DFT results

Within r²SCAN+rVV10, hexagonal copper silicide Cu7Si (P-6m2, No. 187) is found to have a magnetic moment per atom of 0.00 μB/atom.

La4Zn3O9 (Pnma) was studied in r2SCAN, where its magnetic moment per atom equals 0.00 μB/atom.

rhombohedral In31O48Sb (R3, No. 146) was studied in r²SCANh, where its magnetic moment per atom equals 0.00 μB/atom.

triclinic Ge8O47STe8Zn8 (P1, No. 1) was studied in r²SCANh, where its magnetic moment per atom equals 0.00 μB/atom.

ThAlGe (Cmcm) was studied in r2SCAN, where its magnetic moment per atom equals 0.00 μB/atom.

tetragonal La-Ag-Ga compound La2Ag3Ga5 (P-4m2, No. 115) was studied in PBEsol, where its magnetic moment per atom equals 0.00 μB/atom.

monoclinic Y-U-Ru compound Y3U2Ru4 (C2/m, No. 12) was studied in r2SCAN, where its magnetic moment per atom equals 0.45 μB/atom.

rhombohedral platinum zirconium sulfide Pt11ZrS24 (R-3, No. 148) was studied in rev-vdW-DF2, where its magnetic moment per atom equals 0.00 μB/atom.

CoGaAl (Pmmm) was studied in r2SCAN (remark: the magnetic order is undecided), where its magnetic moment per atom equals 0.03 μB/atom.

Within r2SCAN, monoclinic RbC4O3N2H4Br (P2_1/c, No. 14) is found to have a magnetic moment per atom of 0.00 μB/atom.

Within HSE06+D3, monoclinic F48N16S15W (Cm, No. 8) is found to have a magnetic moment per atom of 0.00 μB/atom.

Within r2SCAN, tetragonal LuO2Se3U2 (I4/mmm, No. 139) (remark: the magnetic order is undecided) is found to have a magnetic moment per atom of 0.61 μB/atom.

NaPb2BiO6 (R3) was studied in HSE06, where its magnetic moment per atom equals 0.00 μB/atom.

Within r²SCAN+rVV10, orthorhombic Y-Ir-Cu compound YIrCu (Imma, No. 74) is found to have a magnetic moment per atom of 0.00 μB/atom.

Mg2CdZn2S5 (P1) was studied in r2SCAN, where its magnetic moment per atom equals 0.00 μB/atom.

Within r²SCAN+U, rhombohedral lanthanum lutetium copper oxide La15LuCu16O48 (R3, No. 146) is found to have a magnetic moment per atom of 0.00 μB/atom.

Within r²SCANh, monoclinic BBi7O28Si8 (C2, No. 5) is found to have a magnetic moment per atom of 0.00 μB/atom.

Within r²SCANh, BaCa15Ge16O48 (Cm) is found to have a magnetic moment per atom of 0.00 μB/atom.

Within r²SCAN+D4, cubic HfOS (P2_13, No. 198) is found to have a magnetic moment per atom of 0.00 μB/atom.

tetragonal Fe-Ni compound Fe3Ni2 (P4/mmm, No. 123) was studied in r2SCAN, where its magnetic moment per atom equals 1.95 μB/atom. As measured, Fe0.6Ni0.4 (alloy, Fm-3m) has a saturation moment per atom of 1.8 μB (experimental value quoted from Swartzendruber et al.).

Within r²SCAN+U, orthorhombic barium vanadium oxide Ba3VO6 (Cmc2_1, No. 36) (remark: the magnetic order is undecided) is found to have a magnetic moment per atom of 0.10 μB/atom.

Within r2SCAN, tetragonal Co-Pd compound Co3Pd5 (P4/mmm, No. 123) is found to have a magnetic moment per atom of 0.94 μB/atom.

cubic Sr-Bi compound Sr4Bi3 (I-43d, No. 220) was studied in r2SCAN, where its magnetic moment per atom equals 0.00 μB/atom.

cubic Co7InNb8O48Sr16 (Fm-3m, No. 225) was studied in r²SCAN+U, where its magnetic moment per atom equals 0.00 μB/atom.